{"compound": "Na2SiO3", "space_group": "Cmc21", "system": "+1% biaxial strain in the (010) plane", "method": "HSE06@PBE", "theoretical Eg [eV]": 5.62}
{"compound": "NbAg3Se4", "space_group": "Ima2, orthorhombic", "method": "revPBE", "theoretical Eg [eV]": 0.00}
{"compound": "MoW3O12", "space_group": "Pmm2, orthorhombic", "method": "PBE", "lattice parameter along the a axis [Å]": 5.348, "b [Å]": 10.70, "lattice constant c [Å]": 4.020, "density ρ [g/cm^3]": 6.060, "nearest-neighbor distance averaged over all atoms [Å]": 1.831, "shortest bond length from W to its first coordination sphere [Å]": 1.765}
{"compound": "moissanite-6H (SiC)", "system": "relaxed from P63mc polymorph 1", "method": "PET-MAD-S 1.6 (machine-learned potential)", "ΔEf [eV per atom]": -0.34, "experimental value": "formation enthalpy = -65.2 kJ/mol (6H, 298 K)"}
{"compound": "ZrGeO4", "space_group": "I-4m2, tetragonal", "method": "PBEsol+U", "softest optical mode frequency at q = 0 (negative if unstable) [1/cm]": 149.5}
{"compound": "Al6CoPt5", "space_group": "Cmmm, orthorhombic", "method": "r2SCAN", "remark": "doubtful: it relaxed to a cell whose proportions differ from the given one's by over 8%", "electronic density of states near the Fermi level (within about 0.4 eV) [states/eV per atom]": 0.291, "spin polarisation near the Fermi level [%]": -9.31, "largest on-site spin moment [μB]": 1.597}
{"compound": "AlAg6As", "space_group": "Pmm2, orthorhombic", "method": "MACE-MPA-0 (machine-learned potential)", "ΔEf [eV per atom]": 0.02}
{"compound": "AlGaTlP3", "space_group": "Imm2, orthorhombic", "method": "HSE06@PBE", "theoretical Eg [eV]": 1.62}
{"compound": "AlGaIn2N4", "space_group": "P3m1, trigonal", "system": "+1.5% biaxial (11-20) strain at constant perpendicular cell length", "method": "HSE06@PBE", "theoretical Eg [eV]": 1.33}
{"compound": "ScGaO3", "space_group": "R3c", "method": "MS2", "average volume per atom [Å^3/atom]": 10.7}
{"compound": "SiO2", "space_group": "Ima2, orthorhombic", "system": "+2.25% biaxial (100) strain at constant perpendicular cell length", "method": "HSE06@PBE", "theoretical Eg [eV]": 7.37, "experimental value": "unstrained SiO2 (amorphous): band gap = 8.9 eV (approximate)"}
{"compound": "GeHf3O8", "space_group": "C2, monoclinic", "system": "sheared by +1.12% between the [001] and [010] axes", "method": "PBEsol", "remark": "doubtful", "hole effective mass (harmonic mean over directions) [m₀]": 1.902}
{"compound": "MoSTe", "space_group": "R3m, rhombohedral", "system": "+3% biaxial (0001) strain at constant perpendicular cell length", "method": "PET-OMAD-S+D3(BJ) (machine-learned potential)", "strain energy [meV atom⁻¹]": 26.01, "mean biaxial stress (tension positive) [GPa]": 6.768}
{"compound": "NbTaC2", "space_group": "R-3m", "method": "LDA", "electronic DOS g(EF) [states/eV per atom]": 0.344, "average vF [10⁵ m/s]": 8.112}
{"compound": "VLi2O3", "space_group": "Cc, monoclinic", "system": "antiferromagnetic order between adjacent (001) planes", "method": "r2SCAN", "magnetic moment [μB per atom]": 0.00}
{"compound": "Nb3TaP4", "space_group": "C2, monoclinic", "system": "+3% biaxial (001) strain at constant perpendicular cell length", "method": "PBEsol", "nearest-neighbor distance averaged over all atoms [Å]": 2.537, "shortest bond length from Nb to its first coordination sphere [Å]": 2.537, "distance from Nb to its farthest first-shell neighbor [Å]": 2.605}
{"compound": "anatase (TiO2)", "system": "biaxial ε∥ = +0.5%, (110) plane", "method": "PBEsol", "perpendicular strain ε⊥ along the (110) normal [%]": -0.546}
{"compound": "AlGaN2", "space_group": "Pmc21, orthorhombic", "system": "-1% strain applied along the [010] axis", "method": "PBEsol", "hole effective mass (harmonic mean over directions) [m₀]": 0.604, "strain energy [meV atom⁻¹]": 1.024, "σ_uniaxial (tensile > 0) [GPa]": -2.968}
{"compound": "InAgAsI", "space_group": "R3m, rhombohedral", "system": "biaxial ε∥ = -1.5%, (11-20) plane", "method": "SevenNet-l3i5 (machine-learned potential)", "strain energy [meV atom⁻¹]": 2.691, "mean biaxial stress (tension positive) [GPa]": -0.879}
{"compound": "Al3Zr4", "space_group": "P6/mmm, hexagonal", "system": "biaxial ε∥ = +2.4%, (0001) plane", "method": "CHGNet 0.3.0 (machine-learned potential)", "average volume per atom [Å^3/atom]": 20.3}
{"compound": "SnAu", "space_group": "Pnma, orthorhombic", "method": "PBEsol", "average volume per atom [Å^3/atom]": 21.4, "experimental value": "SnAu (P63/mmc): volume = 22.35 Å³/atom (diffraction)"}
{"compound": "MoWSe2Te2", "space_group": "P3m1, trigonal", "method": "PBE+D3(BJ)", "average volume per atom [Å^3/atom]": 21.9}
{"compound": "InCu2ScO4", "space_group": "C2/m, monoclinic", "system": "biaxial ε∥ = -4.5%, (010) plane", "method": "PBEsol", "average volume per atom [Å^3/atom]": 12.6}
{"compound": "WCuSe4", "space_group": "P-1, triclinic", "method": "TPSS", "electronic density of states near the Fermi level (within about 0.4 eV) [states/eV per atom]": 0.478}
{"compound": "GeSnSe4", "system": "freestanding sheet, +2.4% in-plane biaxial strain", "method": "PBE", "theoretical direct band gap [eV]": 0.527}
{"compound": "Ta2MoO8", "space_group": "Cmmm", "method": "PBE", "lattice parameter along the a axis [Å]": 3.828, "b [Å]": 20.89, "lattice constant c [Å]": 3.873, "density ρ [g/cm^3]": 6.282, "nearest-neighbor distance averaged over all atoms [Å]": 1.934}
{"compound": "PbSi5C5Sn", "space_group": "P3m1, trigonal", "method": "SevenNet-l3i5 (machine-learned potential)", "ΔEf [eV per atom]": 0.20}
{"compound": "InAuO", "space_group": "Pma2", "method": "optB88-vdW", "average volume per atom [Å^3/atom]": 20.7}
{"compound": "BPS4", "space_group": "I222, orthorhombic", "method": "rev-vdW-DF2", "softest optical mode frequency at q = 0 (negative if unstable) [1/cm]": 86.27}
{"compound": "In2YN3", "space_group": "C2/c, monoclinic", "system": "biaxial ε∥ = -1.5%, (001) plane", "method": "PBEsol", "average volume per atom [Å^3/atom]": 12.9}
{"compound": "Ti2Nb3Ge3", "space_group": "P63/mcm, hexagonal", "method": "PET-OMat-S (machine-learned potential)", "incompressibility [GPa]": 158}
{"compound": "CuMnO3", "space_group": "R-3", "method": "PBE+U", "largest on-site spin moment [μB]": 3.370}